Crystal & Space group & System & experiment & Theory & Remark & Result \\
\hline
MgSn2ZnO4 (magnesium tin zinc oxide) & P4mm & - & - & rev-vdW-DF2 & - & volume 17.6 Å³/atom \\
ZrVP (zirconium vanadium phosphide) & Pnma & -1.5% (100) biaxial strain, out-of-plane dimension fixed & - & SevenNet-l3i5 (machine-learned potential) & - & energy relative to the unstrained cell 9.356 meV/atom; mean in-plane stress, positive in tension -6.734 GPa \\
CoAg & R-3m & - & - & MACE-MPA-0 (machine-learned potential) & - & formation energy 0.44 eV/atom \\
Ti-Au compound TiAu2 & I4/mmm & biaxially strained by +0.8% in the (001) plane & - & PBEsol & - & strain normal to the (001) plane -0.630 % \\
Rb2PdC2 (rubidium palladium carbide) & P-3m1 & biaxially strained by +1.5% in the (0001) plane & unstrained Rb2PdC2 (P-3m1): highest zone-centre phonon 1842 cm⁻¹ (powder, Raman) & PBE & without LO-TO splitting & highest zone-center phonon 1824 cm-1 \\
GST124 & - & 2D form & - & WC & doubtful & ionization potential 5.05 eV \\
In2PAs & P-4m2 & - & - & PBEsol & doubtful: the gap is so narrow that the bands may be crossed or inverted & calculated band gap 0.06 eV \\
Sc-Ti-Nb compound ScTi6Nb & P-6m2 & - & - & LDA & - & density of states within about 0.2 eV of the Fermi level 1.119 states/eV per atom \\
ilmenite-type SnMnO3 & R-3 & under 7.5 GPa & - & PBE0 & - & magnetic moment 0.00 μB/atom \\
CuSe3 (copper selenide) & P4/mmm & - & - & LDA & - & volume 20.2 Å³/atom \\
Sn & P4/nmm & - & - & WC & - & density of states within about 0.4 eV of the Fermi level 0.556 states/eV per atom \\
Ta-Co-Ag compound Ta4Co7Ag & C2/m & - & - & PBEsol & - & volume 12.8 Å³/atom \\
CoMoS2Se2 & Cm & - & - & LDA & - & formation energy -0.54 eV/atom \\
LaLuCO & R3m & +3% uniaxial strain along [0001], other dimensions held & - & PBEsol & doubtful: the gap is so narrow that the bands may be inverted & hole mass (harmonic mean over directions) 0.693 m_e \\
Ge7Si & Cm & - & - & PBEsol & - & volume 22.4 Å³/atom \\
wurtzite aluminum antimonide & - & uniaxially strained by -0.75% along [0001] & unstrained AlSb (F-43m): volume 28.86 Å³/atom (diffraction) & RPBE+D3 & - & volume 29.5 Å³/atom \\